When CoReS4 [Cmmm] is calculated with PBEsol, the volume is 16.2 Å³/atom.
We ran PBEsol on VNi2Si3 [Ibam] and found that its density of states within about 0.4 eV of the Fermi level is 0.562 states/eV per atom and its energy relative to the P-4m2 order is 80.53 meV/atom.
We ran PBEsol on antiperovskite Yb3AlC [Pm-3m] (cell parameters taken from Yb3InC) and found that its reflectance at 589 nm is 44.32 %, its refractive index at 589 nm is 1.495, its extinction coefficient at 589 nm is 2.125, its refractive index at 193 nm is 0.685 and its extinction coefficient at 193 nm is 1.307.
When 4Hc-tantalum diselenide ((0001) in-plane biaxial strain of +1%, no out-of-plane cell relaxation) is calculated with r2SCAN, the density of states within about 0.4 eV of the Fermi level is 0.646 states/eV per atom.
We ran HSE06+D3 on COSe [R3m] (at a pressure of 4 GPa) and found that its lattice constant a is 5.766 Å, its lattice constant c is 5.715 Å, its density is 3.239 g/cm³, its mean distance to the nearest neighbour is 1.337 Å, its shortest distance from C to its first shell of neighbours is 1.159 Å and its longest distance from C to its first shell of neighbours is 1.159 Å.
We ran MACE-MPA-0 (machine-learned potential) on Co5Al4Ge [P4/mmm] and found that its bulk modulus is 192 GPa.
We ran HSE06+D3(BJ) on C2N2S [Pbca] ((100) biaxial strain, ε = +2%) and found that its computed smallest direct gap is 5.012 eV.
When CaZnO2 [Pmmn] is calculated with optB88-vdW, the volume is 11.9 Å³/atom.
When L12-ordered CoPt3 ((110) biaxial strain, ε = +1%) is calculated with PBEsol, the volume is 14.2 Å³/atom. Measurements on unstrained CoPt3 (Pm-3m) find a volume of 14.06 Å³/atom (diffraction).
We ran r²SCAN-L on 3C-silicon carbide and found that its energy relative to the P63mc structure is -0.44 meV/atom.
When CdFe2O4 [Imma] (on the lattice of MgFe2O4) is calculated with HSE06, the mean distance from the Cd site to its 6 nearest neighbours is 2.168 Å.
When Ti3V2N4 [C2/m] is calculated with PET-MAD-S 1.6 (machine-learned potential), the shear modulus (Hill average) is 143.8 GPa, the Young's modulus (Hill average) is 362.0 GPa, the Poisson's ratio (Hill average) is 0.259, the longitudinal speed of sound in a polycrystal is 8.851 km/s, the transverse speed of sound in a polycrystal is 5.051 km/s and the elastic Debye temperature is 779.1 K.
We ran LDA on rocksalt indium phosphide and found that its energy of formation is -0.04 eV/atom. In experiments on InP (F-43m), the formation enthalpy is -22.3 kcal/mol (298 K).
We ran PBEsol on Cs2CuAuCl2Br4 [I4/mmm] (uniaxial strain ∥ [100]: -3%, transverse dimensions constant) and found that its energy relative to the unstrained cell is 3.168 meV/atom and its uniaxial stress, positive in tension is -1.117 GPa.
When La2CuSn6 [Amm2] (+1% biaxial strain in the (001) plane) is calculated with r2SCAN, the lattice constant a is 4.596 Å, the lattice constant b is 4.540 Å, the lattice constant c is 23.69 Å, the density is 7.080 g/cm³, the mean distance to the nearest neighbour is 2.855 Å and the shortest distance from Cu to its first shell of neighbours is 2.516 Å.
We ran HSE06 on La3CuZrS7 [P63] ((10-10) biaxial strain, ε = +1.2%) and found that its lattice constant c is 6.750 Å, its density is 4.551 g/cm³, its mean distance to the nearest neighbour is 2.469 Å, its shortest distance from Zr to its first shell of neighbours is 2.393 Å, its longest distance from Zr to its first shell of neighbours is 2.473 Å and its strain normal to the (10-10) plane is -1.408 %.
When Sc4AgNi2Zn [R-3m] is calculated with PET-OMat-S (machine-learned potential), the bulk modulus is 88 GPa.
When Mg4Zn2S3Te3 [P3m1] (at a pressure of 3 GPa) is calculated with PBEsol, the mean electron mass is 0.21 m_e.
We ran PBEsol on NiCu2Sn4 [R-3m] ((0001) biaxial strain, ε = -3%) and found that its density of states within about 0.2 eV of the Fermi level is 0.393 states/eV per atom, its energy relative to the unstrained cell is 17.73 meV/atom and its mean in-plane stress, positive in tension is -4.982 GPa.
We ran HSE06 on Cr3Pt [Pm-3m] and found that its density of states within about 0.2 eV of the Fermi level is 0.534 states/eV per atom and its mean Fermi velocity is 7.249 10⁵ m/s.
We ran HSE03 on Sc2GaAl3 [R-3m] and found that its elastic constant C33 is 177.8 GPa, its elastic constant C44 is 74.87 GPa, its Poisson's ratio (Hill average) is 0.191, its longitudinal speed of sound in a polycrystal is 7.092 km/s, its transverse speed of sound in a polycrystal is 4.381 km/s and its elastic Debye temperature is 550.4 K.
We ran BLYP on hexagonal Al4SiC4 (remark: doubtful: it includes the strain energy of another functional's geometry) and found that its energy of formation is -0.30 eV/atom.
When Cu2HgSc2S5 [Cm] is calculated with PBEsol (remark: doubtful), the hole mass (harmonic mean over directions) is 1.482 m_e.
We ran vdW-DF2 on Cd3STe2 [Imm2] and found that its shear modulus (Hill average) is 11.86 GPa, its Young's modulus (Hill average) is 31.83 GPa, its Poisson's ratio (Hill average) is 0.342, its longitudinal speed of sound in a polycrystal is 3.176 km/s, its transverse speed of sound in a polycrystal is 1.555 km/s and its elastic Debye temperature is 158.6 K.
We ran PBEsol on FeGeAl [I4mm] and found that its energy of formation is -0.24 eV/atom.
When Mn2Hg2S3Te [Pmmm] is calculated with PBEsol (remark: not the ground state), the energy of formation is -0.07 eV/atom.
When GePb5C5Sn [Pmm2] is calculated with HSE06, the density of states within about 0.4 eV of the Fermi level is 0.107 states/eV per atom.
When NaLiGeTeO6 [R3] ((0001) biaxial strain, ε = +1%) is calculated with r2SCAN, the mean electron mass is 0.49 m_e.
We ran PBEsol on Al2TiO5 (aluminum titanate) [Pnnm] (at a pressure of 10 GPa) and found that its volume is 11.0 Å³/atom.
When FeSn2 (iron distannide) [Fddd] (ferromagnetic (010) sheets with alternating magnetization) is calculated with PBEsol, the volume is 18.1 Å³/atom. Experiment gives FeSn2 (I4/mcm) a volume of 18.92 Å³/atom (295 K, diffraction).
We ran PBEsol on LiSbSe2 [R-3m] and found that its elastic constant C13 is 25.16 GPa, its elastic constant C33 is 61.56 GPa, its elastic constant C44 is 24.53 GPa, its Poisson's ratio (Hill average) is 0.246, its longitudinal speed of sound in a polycrystal is 3.851 km/s and its transverse speed of sound in a polycrystal is 2.235 km/s.
When Ga5H9 [I4mm] (at a pressure of 2 GPa) is calculated with evGW0@r²SCAN, the computed band gap is 3.89 eV.